## ordered Sc₀.₅In₀.₂₅Al₀.₂₅N (P4mm, tetragonal), under biaxial strain of +0.75% in the (001) plane
hybrid DFT (HSE06) results
theoretical minimum direct band gap: 1.487 eV
energy difference ΔE with respect to the unstrained lattice: 1.255 meV per atom
mean biaxial stress (tension positive): 2.676 GPa

## double perovskite strontium aluminum tantalate, under 8 GPa
rSCAN results
theoretical minimum direct band gap: 3.953 eV

## ZnCu₂I₄ (P4̄2m, tetragonal)
DD-RSH-CAM results
theoretical minimum direct band gap: 3.803 eV
experimental value: ZnCu2I4 (I-42m): band gap 3.1 eV (film, optical absorption)

## K3OI (Pm-3m)
HISS+SOC results
theoretical minimum direct band gap: 2.922 eV

## CsKS (P6₃/mmc, hexagonal)
TPSS results
theoretical minimum direct band gap: 1.990 eV

## Mg2SSe (R-3m), +0.5% biaxial strain in the (0001) plane
GW (G₀W₀@PBE) results
theoretical minimum direct band gap: 4.058 eV

## S (P3221)
DFT (r2SCAN) results
theoretical minimum direct band gap: 2.780 eV

## Al₂GaN₃ (I4/mmm, tetragonal), under biaxial strain of -2.4% in the (001) plane
hybrid DFT (HSE06) results
theoretical minimum direct band gap: 5.236 eV
experimental value: Al2GaN3 (alloy, P63mc): band gap 4.87 eV (film, optical transmittance and reflectance)

## ordered MgHf₀.₅Zr₀.₅N₂ (P2/m, monoclinic), under biaxial strain of +2.4% in the (010) plane
hybrid DFT (HSE06) results
theoretical minimum direct band gap: 2.029 eV

## magnesium cyanamide (MgCN₂) (R3̄m, rhombohedral), under biaxial strain of -0.5% in the (112̄0) plane
hybrid DFT (HSE06) results
theoretical minimum direct band gap: 5.883 eV
energy difference ΔE with respect to the unstrained lattice: 0.581 meV per atom
mean biaxial stress (tension positive): -1.514 GPa

## BaZrSe3 (Cmmm)
DSH results
theoretical minimum direct band gap: 1.047 eV

## PdSr₂H₄ (I4/mmm, tetragonal)
hybrid DFT (HSE06) results
theoretical minimum direct band gap: 1.902 eV

## ordered In₀.₂Al₀.₈P₀.₈As₀.₂ (R3m, rhombohedral), ε_[11̄00] = -1%, uniaxial
optB86b-vdW results
theoretical minimum direct band gap: 1.925 eV

## RhKSe₂ (R3̄m, rhombohedral)
revTPSS results
theoretical minimum direct band gap: 1.075 eV

## ordered Sn₀.₅Ge₀.₅S₀.₂₅Se₀.₇₅ (Pm, monoclinic), under biaxial strain of +1% in the (001) plane
hybrid DFT (HSE06) results
theoretical minimum direct band gap: 1.539 eV

## Ga4AlP5 (R3m)
DD-r2SCANH results
theoretical minimum direct band gap: 2.794 eV